compound, space group, method, result, observed
zircon-type YCrO₄, -, r²SCANh, incompressibility 140 GPa, "bulk modulus = 136 GPa (zircon, powder, 300 K, high-pressure XRD)"
RuO2, Pa-3, rVV10, local spin moment on Ru 0.00 μ_B, -
Ca(OH)₂, "P3̄m1, No. 164", r²SCAN+D3, incompressibility 43 GPa, "bulk modulus = 39.6 GPa (trigonal portlandite (brucite group), single crystal, Brillouin spectroscopy)"
CaAl4O7, C2/c, PBE, volume per atom 13 Å³/atom, volume = 12.43 Å³/atom (diffraction)